Simulation summary

Task: estimate the r2SCAN result for Sr2Ge(10-11) (P-62m, No. 189).
Answer: surface energy 0.64 J/m2

Task: estimate the r2SCAN result for SrPtZn (P6_3/mmc, No. 194).
Answer: formation energy -0.78 eV/atom

Task: estimate the r2SCAN result for PdSn2 (Pa-3).
Answer: formation energy -0.21 eV/atom
Experiment gives PdSn2 (I41/acd) a formation enthalpy of -150 kJ/mol (at 300 K, by direct drop calorimetry).

Task: estimate the r2SCAN result for Ru3Ge (P6_3/mmc, No. 194).
Answer: density 11.27 g/cm³, energy above competing phases 250 meV/atom, cohesive energy 5.57 eV/atom and states at Fermi level 0.66 per eV per atom

Q: What does r2SCAN give for Mo2FeB2 (P4/mbm, No. 127)?
A: The density is 8.50 g/cm³, the energy above competing phases is -34 meV/atom, the cohesive energy is 6.10 eV/atom and the states at Fermi level is 0.38 per eV per atom.
Experimentally, it has a density of 8.441 g/cm³.

Q: What does HSE06 give for V3(BO3)2 (P-31c, No. 163)?
A: The volume is 9.7 Å³/atom.

Task: estimate the r2SCAN+rVV10 result for the (13-1) surface of Zn3SbTe2 (Cc).
Answer: surface energy 0.39 J/m2

Task: estimate the r2SCAN result for AlSiAs (P3m1).
Answer: formation energy -0.38 eV/atom

Q: What does r2SCAN give for Na3PtAg2Sn3(101) (Pnma, No. 62)?
A: The work function is 3.15 eV.

Q: What does r2SCAN give for CsSc2SnTe2 (P-3m1)?
A: The bulk modulus is 37 GPa.

Q: What does r2SCAN give for Y3NbN4 (Cmmm, No. 65)?
A: The net magnetic moment is 0.00 μB/atom.

Q: What does r2SCAN give for RbHf3TiN5 (P3m1, No. 156)?
A: The elongation of the equilibrium shape is 1, the share of the equilibrium shape on its main form of face is 75 %, the formation energy of a 5 nm particle is -1.536 eV per atom and the sphericity of the equilibrium shape is 0.52.